LiTi3O6 (space group Cm) by AM05 → magnetic moment per atom 0.08 μ_B/atom
MgSbSe3 (space group R-3, rhombohedral) by SevenNet-0+D3(BJ) (machine-learned potential) → lowest zone-center optical phonon frequency (negative if imaginary) -37.66 cm⁻¹
Mn6Fe3Co2Ni (space group Cm), +1.5% biaxial strain in the (001) plane, other dimensions held by DFT-r2SCAN → avg. NN distance rNN 2.399 angstrom, shortest Ni nearest-neighbour distance 2.433 angstrom, maximum first-shell bond length around nickel 2.491 angstrom
MnRuSi (space group Cm) by PBEsol+DMFT → computed band gap Eg 0.00 eV
alpha-Li3N, (0001) biaxial strain, ε∥ = +2.4%, ε⊥ = 0 by DFT-PBEsol (remark: doubtful) → average ε∞ 5.994, directionally averaged long-wavelength refractive index 2.448 [observed: unstrained Li3N (P6/mmm): refractive index 2.12 (at 589 nm)]
Pt2Ni3TiAl6 (space group Amm2) by PET-OMat-S (machine-learned potential) → V/N 13.7 Å^3/atom
LaAuSe2 (space group Pc) by DFT-HSE06 → V/N 32.2 Å^3/atom
2H-WSe2, [1-100], [11-20] shear strain component = +3.38% by r²SCAN+rVV10 (remark: doubtful) → effective mass of electrons 0.51 m0
Mg3S2Se (space group P63mc, hexagonal) by DFT-HSE06 (remark: doubtful: it includes the strain energy of another functional's geometry) → formation enthalpy -1.50 eV per atom
Sc4Ni6SnGe3 (space group Pm), at 1.5 GPa by mBEEF → DOS within ~0.4 eV of EF 0.617 states/eV per atom
1T-TaS2, -2.25% uniaxial deformation along [11-20] by rMS-RPBEl → DOS within ~0.2 eV of EF 0.475 states/eV per atom, average Fermi velocity 5.548 10⁵ m/s
Sc6MoO12 (space group R-3, rhombohedral) by DFT-PBEsol (remark: doubtful) → effective mass of electrons 4.04 m0
InAl2 (space group I4/mmm, tetragonal) by DFT-r2SCAN → bulk elastic modulus 62 GPa
CuZr2Sb3 (space group P-4m2, tetragonal) by DFT-PBEsol → V/N 21.4 Å^3/atom [observed: volume 22.51 Å³/atom (diffraction)]
GeSnSTe (space group R3m) by DFT-HSE06 → computed direct gap Eg,dir 0.780 eV
Ti3Se5Te (space group R3, rhombohedral) by vdW-DF-cx → computed band gap Eg 0.00 eV
CsPo (space group Pbam, orthorhombic), (001) biaxial strain, ε∥ = +3%, ε⊥ = 0 by DFT-HSE06 → avg. NN distance rNN 3.475 angstrom, shortest Po nearest-neighbour distance 2.983 angstrom, maximum first-shell bond length around polonium 2.983 angstrom
LuScH4F2 (space group I4/mmm, tetragonal), using the LuAlH4F2 cell parameters by DFT-HSE06 → computed direct gap Eg,dir 3.351 eV, harmonic average of the effective mass of holes over crystal directions 0.549 m0
FeIr4In3 (space group P4/mmm, tetragonal), using the FeIr4Al3 cell parameters by DFT-r2SCAN → DOS within ~0.2 eV of EF 0.555 states/eV per atom, degree of spin polarisation around EF -50.14 %, stiffness matrix element C11 659.4 GPa, stiffness matrix element C12 260.2 GPa, stiffness matrix element C13 438.4 GPa, stiffness matrix element C33 448.6 GPa
BaSn (space group Cmcm, orthorhombic) by DFT (LDA) (remark: doubtful: it includes the strain energy of another functional's geometry) → formation enthalpy -0.76 eV per atom
Ru6Cd5P (space group Immm, orthorhombic), at 5 GPa by DFT-PBEsol → magnetic moment per atom 0.00 μ_B/atom
Na2TiN2 (space group P-3m1) by DFT-HSE06 → DOS within ~0.2 eV of EF 0.175 states/eV per atom, VRH shear modulus G 20.56 GPa, isotropic Young's modulus in the Voigt–Reuss–Hill (VRH) scheme 53.11 GPa, stiffness matrix element C11 195.2 GPa, stiffness matrix element C12 50.52 GPa, stiffness matrix element C13 5.24 GPa
BaAu2 (space group P6/mmm, hexagonal) by DFT-PBEsol (remark: doubtful) → average Fermi velocity 7.015 10⁵ m/s
Ta2HfGe3C6 (space group P3m1) by DFT-PBEsol → DOS within ~0.4 eV of EF 0.302 states/eV per atom, VRH shear modulus G 69.07 GPa, isotropic Young's modulus in the Voigt–Reuss–Hill (VRH) scheme 183.6 GPa, stiffness matrix element C11 315.9 GPa, stiffness matrix element C12 104.9 GPa, stiffness matrix element C13 108.0 GPa
HfPt8 (space group I4/mmm) by DFT-r2SCAN → DOS within ~0.2 eV of EF 0.885 states/eV per atom
TiPt8 (space group I4/mmm, tetragonal), -2% uniaxial deformation along [110] by GFN1-xTB (tight binding) → V/N 16.8 Å^3/atom [observed: unstrained TiPt8 (I4/mmm): volume 14.96 Å³/atom (diffraction)]
Zn2SSe (space group Cm, monoclinic) by Stillinger-Weber (force field) → V/N 21.3 Å^3/atom
Cd2SiTe4 (space group I-42m, tetragonal) by DFT-PBEsol → effective mass of electrons 0.16 m0
C4H6N4O3Se2 (space group P-1, triclinic), at 3 GPa by DD-RSH-CAM → computed band gap Eg 5.53 eV
elpasolite Cs2KVF6 by DFT-PBEsol → V/N 18.2 Å^3/atom [observed: volume 18.51 Å³/atom (diffraction)]
TaMo2 (space group Fd-3m, cubic) by DFT-PBEsol (remark: without LO-TO splitting) → highest phonon wavenumber at q = 0 (without LO–TO splitting) 370 cm⁻¹
Au2CoSn (space group Fm-3m, cubic) by DFT-HSE06 (remark: not the ground state) → DOS within ~0.2 eV of EF 0.285 states/eV per atom, degree of spin polarisation around EF -40.10 %, maximum site-projected spin moment 2.321 μ_B